According to DFT (r2SCAN), sphalerite-type AlN with Sr and Ti occupying 8.33% and 8.33% of the cation sublattice, respectively (stress-free, one quasi-random Al40Sr4Ti4N48 cell) (remark: not checked against measurements) has a unit-cell parameter a of 4.479 angstrom.
When ScPtGa (Pnma) is measured, a = 6.308, b = 4.334, c = 7.514 Å (Guinier powder XRD, on the paper's own axes). According to RPBE, ScPtGa (Pnma) has an a-axis lattice constant of 6.453 angstrom, a b-axis lattice constant of 4.401 angstrom and a cell parameter along the c axis of 7.6338 angstrom.
At the DFT-LDA level, sphalerite-type GaN with Mg and Sn occupying 4.17% and 4.17% of the cation sublattice, respectively (stress-free, one quasi-random Ga44Mg2Sn2N48 cell) (remark: not checked against measurements) shows a unit-cell parameter a of 4.483 angstrom.
At the DFT-LDA level, sphalerite-type Al0.75Sc0.25N with Zn and Si occupying 4.17% and 4.17% of the cation sublattice, respectively (stress-free, one quasi-random Al32Sc12Si2Zn2N48 cell) (remark: not checked against measurements) shows a unit-cell parameter a of 4.455 angstrom.
According to DFT-LDA, wurtzite ZnO containing 8.33 at.% cadmium relative to total cations ((0001) film at -3% biaxial strain, one quasi-random Zn44Cd4O48 cell) (remark: not checked against measurements) has a unit-cell parameter a of 3.121 angstrom and a cell parameter c of 5.353 angstrom.
According to DFT (r2SCAN), (Mg, W)-codoped GaN in the rocksalt structure (25% and 8.33% of cation sites, respectively) (stress-free, one quasi-random Ga32Mg12W4N48 cell) (remark: not checked against measurements) has a unit-cell parameter a of 4.274 angstrom.
At the r²SCAN+rVV10 level, a perovskite BaTiO3/CaTiO3 (111) superlattice (1 and 1 cation planes in turn, stress-free, space group R3, pseudocubic axes a ≤ b ≤ c) (remark: not checked against measurements) shows a cell parameter a of 3.929 angstrom, a b lattice parameter of 3.929 angstrom, a unit-cell edge length c of 3.929 angstrom, a V/f.u. of 60.66 Å³, an average M–X–M angle between connected octahedra of 165.1 degrees and a maximum deviation from 90° of the angles between lattice vectors of 0.4 degrees.
According to DFT-LDA, (Zn, H) co-doped anatase TiO2 (1 Zn_Ti + 2 H_i in 16 f.u.) (lowest arrangement found, stress-free, space group P1, the ideal anatase cell's axes a ≤ b) (remark: not checked against measurements) has a cell parameter a of 3.732 angstrom, a b lattice parameter of 3.737 angstrom, a unit-cell edge length c of 9.557 angstrom, a V/f.u. of 33.31 Å³ and a maximum deviation from 90° of the angles between lattice vectors of 0.2 degrees.
According to DFT (PBEsol), polar orthorhombic (Pca21) ZrO2 with Y on 6.25% of the cation sites and V on 6.25% of the cation sites (stress-free, one quasi-random Zr28Y2V2O64 cell) (remark: not checked against measurements) has a unit-cell parameter a of 5.287 angstrom, a unit-cell parameter b of 5.050 angstrom and a cell parameter c of 5.084 angstrom.
At the DFT (PBEsol) level, AlN with dual cation substitution by Zn (8.33%) and Ti (8.33%) in the layered-hexagonal (h-BN-type) phase, layers held planar (clamped to the wurtzite phase's (0001) plane at +2% biaxial strain, one quasi-random Al40Zn4Ti4N48 cell) (remark: not checked against measurements) shows a unit-cell parameter a of 3.207 angstrom and a cell parameter c of 4.360 angstrom.
At the r²SCAN+rVV10 level, sphalerite-type GaN with Li and Si occupying 2.08% and 4.17% of the cation sublattice, respectively (stress-free, one quasi-random Ga45Si2LiN48 cell) (remark: not checked against measurements) shows a unit-cell parameter a of 4.476 angstrom.
At the hybrid DFT (HSE06) level, Pca2₁ HfO2 with Mg on 3.12% and Mo on 3.12% of the cation sites (stress-free, one quasi-random Hf30MgMoO64 cell) (remark: not checked against measurements) shows a unit-cell parameter a of 5.248 angstrom, a unit-cell parameter b of 5.026 angstrom and a cell parameter c of 5.058 angstrom.
According to hybrid DFT (HSE06), wurtzite ZnO with Na on 16.7% of the cation sites and B on 16.7% of the cation sites (stress-free, one quasi-random Zn32Na8B8O48 cell) (remark: not checked against measurements) has a unit-cell parameter a of 3.228 angstrom and a cell parameter c of 5.169 angstrom.
According to DFT (r2SCAN), GaN with dual cation substitution by Be (4.17%) and Ge (4.17%) in the layered-hexagonal (h-BN-type) phase, layers held planar (stress-free, one quasi-random Ga44Be2Ge2N48 cell) (remark: not checked against measurements) has a unit-cell parameter a of 3.275 angstrom and a cell parameter c of 4.782 angstrom.
According to DFT (PBEsol), rock-salt CaO with 4 Mg for Ca in 16 formula units (one quasi-random cell, stress-free, space group Cm, pseudocubic axes a ≤ b ≤ c) (remark: not checked against measurements) has a cell parameter a of 4.639 angstrom, a b lattice parameter of 4.639 angstrom, a unit-cell edge length c of 4.663 angstrom, a V/f.u. of 25.08 Å³ and a maximum deviation from 90° of the angles between lattice vectors of 0.1 degrees.
According to r²SCAN+rVV10, zinc blende AlN with Li on 2.08% of the cation sites and Si on 4.17% of the cation sites (stress-free, one quasi-random Al45Si2LiN48 cell) (remark: not checked against measurements) has a unit-cell parameter a of 4.360 angstrom.